Benchmark for CuWO4 (P-1)

Bulk modulus: calculated: DFT (r2SCAN) 84 GPa | experiment: 139 GPa (triclinic cuproscheelite, high-pressure powder x-ray diffraction)
Density: calculated: DFT (r2SCAN) 7.09 g/cm³; DFT (PBE) 7.26 g/cm³; r2SCAN+U 7.09 g/cm³ | experiment: 7.5 g/cm³ (298 K); 7.79 g/cm³ (distorted wolframite, single crystal, X-ray density, X-ray diffraction)
Band gap: calculated: MS2 0.93 eV; r2SCAN+U 2.23 eV; hybrid DFT (HSE06) 2.79 eV; DFT (r2SCAN) 1.48 eV; mBJ 2.11 eV; DFT (PBE) 0.76 eV | experiment: 2.3 eV (triclinic, wolframite-related, 300 K, optical absorption)
Volume: calculated: r2SCAN+U 12.16 Å³/atom; DFT (PBE) 11.87 Å³/atom; CHGNet 0.3.0+D3(BJ) (machine-learned potential) 11.3 Å³/atom; DFT (r2SCAN) 12.15 Å³/atom; MACE-MPA-0 (machine-learned potential) 11.89 Å³/atom | experiment: 11.02 Å³/atom (diffraction); 11.10 Å³/atom (diffraction)
Formation energy: calculated: r2SCAN+U -1.696 eV/atom; DFT (PBE) -1.586 eV/atom; DFT (r2SCAN) -1.753 eV/atom | experiment: -1105 kJ/mol, or -1.9088 eV/atom (formation enthalpy, 298 K)
Highest zone-center phonon (calculated without LO-TO splitting): calculated: DFT (r2SCAN) 954 cm⁻¹ | experiment: 906 cm⁻¹ (single crystal, Raman scattering); 905.9 cm⁻¹ (single crystal, Raman scattering)
Electronic dielectric constant: calculated: r2SCAN and HSE06 4.31; hybrid DFT (HSE06) 4.31; r2SCAN shifted to the HSE06 gap 4.59 | experiment: 4.5 (along c, fit to index dispersion from interference fringes)
Néel temperature: calculated: r2SCAN+U 15 K | experiment: 23 K